Calculated properties

rigid-ion Morse (force field) run on ScAlO₃ (space group No. 161), uniaxial strain ∥ [1-100]: +2% finished: volume = 10.1 Å³ per atom; vs measured: unstrained ScAlO3 (Pnma): volume 9.30 Å³/atom (293 K, diffraction)
PBE run on K2NaYF6 (space group Fm-3m) finished: density = 2.880 g/cc, average nearest-neighbour interatomic distance = 2.373 Å, length of lattice vector a = 8.885 Å, mean bond length between the K site and its 12 nearest neighbours = 3.142 Å
PBE run on LaPd₅ (space group No. 191) finished: density of electronic states g(E) within roughly 0.2 eV on either side of the Fermi level = 0.813 states/eV per atom
PBE run on Ag₂FBr (space group No. 129) (remark: doubtful) finished: harmonic mean of the directional hole effective masses = 1.080 m₀
PBEsol run on MnS (space group No. 225), pressurized to 2 GPa finished: density of electronic states g(E) within roughly 0.2 eV on either side of the Fermi level = 0.661 states/eV per atom, ⟨vF⟩ = 5.840 10⁵ m/s, spin polarisation near the Fermi level = -24.77 %, maximum local spin moment = 3.594 μB, relative enthalpy ΔH (vs. NiAs-type) = 120.9 meV per atom; vs measured: MnS (α, Fm-3m) at ambient pressure: ordered moment 5 μB (for Mn, 4.2 K)
r²SCAN run on Hf₃S₄Se₂, ultrathin sheet, in-plane εxx = εyy = +0.75% finished: calculated minimum direct energy gap = 1.568 eV
PBEsol run on LaYRu₆Sn₄ (space group No. 191) finished: total magnetic moment per atom = 0.11 μB per atom
PET-MAD-S 1.6 (machine-learned potential) run on TiNbAlC (space group No. 164), -0.75% (0001) biaxial strain finished: energy relative to the unstrained structure = 1.628 meV per atom, ⟨σ∥⟩ (tension positive) = -2.494 GPa